Computed values

rock-salt LaP [Fm-3m, #225] was studied in MS2, where its cell volume per atom equals 27.5 A^3/atom. Measurements on it find a volume of 27.18 Å³/atom (diffraction).
cubic La2O3 [Ia-3, #206] was studied in PBE+D3, where its lattice parameter a equals 11.340 Å. In experiments on it, a = 11.38 Å (bixbyite type).